With DFT (PBE), we obtain for an atomically thin sheet of molybdenum(IV) sulfide (remark: without LO-TO splitting) an ω_max(Γ) of 459 cm⁻¹.
In experiments on unstrained AlSb (F-43m), the volume is 28.86 Å³/atom (diffraction). Calculations on aluminum antimonide (biaxial ε∥ = +2%, (111) plane) with DFT (PBE) yield a mean atomic volume of 31 Å^3/atom.
Calculations on monoclinic SnHgAl2 [Cm] with vdW-DF2 yield a DOS at the Fermi level of 0.436 states/eV per atom.
Calculations on rhombohedral Al2GaLuS6 [R3] with DFT (PBE) yield a mean atomic volume of 20 Å^3/atom.
With PBE+D3(BJ), we obtain for orthorhombic W3MoS8 [Imm2] (biaxial ε∥ = -2%, (010) plane) (remark: doubtful) an electron effective mass of 0.47 m_e.
With PBE+U, we obtain for Ho2Mn3Sb3O14 [C2/m] a mean atomic volume of 12 Å^3/atom.
Calculations on trigonal ScGe2SbTe5 [P3m1] (biaxial ε∥ = +0.5%, (0001) plane) with rev-vdW-DF2 yield an ε⊥ (normal to the (0001) plane) of -0.429 %.
With PBE+D3(BJ), we obtain for hexagonal W2NbTiS4Se4 [P-6m2] a D(E) averaged from about 0.4 eV below to about 0.4 eV above EF of 0.447 states/eV per atom.
In experiments on ZrSSe (P-3m1), the band gap is 1.46 eV (single crystal, n-type, approximate). With hybrid DFT (HSE06), we obtain for monoclinic ZrSSe [C2/m] a theoretical bandgap energy of 0.8 eV.
With DFT (PBE), we obtain for hexagonal thulium antimonide [P6_3/mmc] an average band velocity magnitude at EF of 0.680 10⁵ m/s, a degree of spin polarisation around EF of -85.90 %, a max. atomic spin moment ms of 1.456 Bohr magnetons and an energy difference ΔE vs. the rock salt (B1) structure of 39.34 meV atom⁻¹.
When unstrained ZnS (phase not stated) is measured, the electron mass is 0.28 m_e (300 K). Calculations on 4H-zinc(II) sulfide [P6_3mc] (biaxial ε∥ = -0.8%, (10-10) plane) with DFT (PBEsol) yield an electron effective mass of 0.17 m_e.
Experiment gives Rb2NaScF6 (Fm-3m) a = 8.61 Å (powder X-ray diffraction). With DFT (r2SCAN), we obtain for Rb2NaScF6 [Fm-3m] a mass density of 3.731 g/cm3, a ⟨dNN⟩ of 2.248 Å, a unit-cell parameter a of 8.564 Å and a mean Na-site bond distance (CN = 6) of 2.259 Å.
Calculations on tetragonal Fe4HoC4 [P4_2/nmc] with DFT (PBE) yield a unit-cell parameter a of 4.849 Å and a unit-cell edge length c of 6.910 Å.
With DFT (PBE), we obtain for monoclinic Mg4Sb2BrCl [P2/m] (cell parameters taken from Mg4As2BrCl) a ⟨dNN⟩ of 2.775 Å and a mean Sb-site bond distance (CN = 6) of 2.738 Å.
Calculations on tetragonal CaFCl [P4/nmm] (biaxial ε∥ = -1.5%, (001) plane) with optB88-vdW (remark: doubtful) yield a hole effective mass (harmonic mean over directions) of 5.774 m_e.
Calculations on InSc5N6 [Cm] (on the lattice of InGa5N6) with DFT (r2SCAN) yield a ⟨dNN⟩ of 2.098 Å and a mean Sc-site bond distance (CN = 4) of 2.131 Å.
Calculations on orthorhombic CdSSe4 [Pmn2_1] (+0.8% [100] uniaxial strain) with PBE+D3(BJ) yield a theoretical bandgap energy of 0.5 eV.
Calculations on hexagonal GeSiO4 [P6_3] (under an applied pressure of 3 GPa) with PET-OMat-S (machine-learned potential) yield a mean atomic volume of 16 Å^3/atom.
Calculations on tetragonal Nb4Ni4Ge7 [I4/mmm] with DFT (PBE) yield a theoretical E_CBM − E_VBM over the mesh k-points only (may exceed the true Eg, taken as 0 if below 0.1 eV) of 0.00 eV.
Calculations on orthorhombic HfSc2GeO7 [Cmc2_1] (cell parameters taken from Sc2TiGeO7) with DFT (PBE) yield a ⟨dNN⟩ of 1.947 Å and a mean Hf-site bond distance (CN = 5) of 2.028 Å.
Calculations on hexagonal Ni9Co3La2P7 [P-6] with DFT (PBE) yield a mean atomic volume of 13 Å^3/atom.
With r2SCAN+D3(BJ), we obtain for orthorhombic Mo3TaS8 [Pmm2] a D(E) averaged from about 0.4 eV below to about 0.4 eV above EF of 0.209 states/eV per atom.
With PBE+D3(BJ), we obtain for monoclinic Sn2GeSiO8 [P2/m] a hole effective mass (harmonic mean over directions) of 1.488 m_e.
Calculations on PAsO4 [Pnma] with PBE+D3(BJ) (remark: without LO-TO splitting) yield an ω_max(Γ) of 1218 cm⁻¹.
With MACE-MPA-0 (machine-learned potential), we obtain for tetragonal HZO [I-4m2] a mean atomic volume of 15 Å^3/atom.
Calculations on monoclinic Pt2Co2GeSi3 [Pm] with MACE-MPA-0 (machine-learned potential) yield a K0 of 180 GPa.
With DFT (PBE), we obtain for orthorhombic Nb3TaN4 [Pmm2] a theoretical bandgap energy of 0.4 eV.
With PET-MAD-S 1.6 (machine-learned potential), we obtain for NiZnInBi [P3m1] (+1% biaxial strain in the (0001) plane) a strain energy Es of 1.606 meV atom⁻¹ and a direction-averaged in-plane stress σip (positive for tension) of 1.241 GPa.
With PBE+U, we obtain for Li2V3NbO8 [Cc] a formation energy per atom of -2.7 eV atom⁻¹.
Calculations on orthorhombic TiMoHfN3 [Imm2] with DFT (PBE) yield a D(E) averaged from about 0.2 eV below to about 0.2 eV above EF of 0.401 states/eV per atom.
Calculations on orthorhombic MnRb2Se2 [Ibam] (biaxial ε∥ = +2.4%, (100) plane) with DFT (PBE) yield a magnetic moment of 1.0 Bohr magnetons per atom.
With Stillinger-Weber (force field), we obtain for Hg2SSe [P3m1] (-1% biaxial strain in the (0001) plane) (remark: without LO-TO splitting) an ω_max(Γ) of 342 cm⁻¹.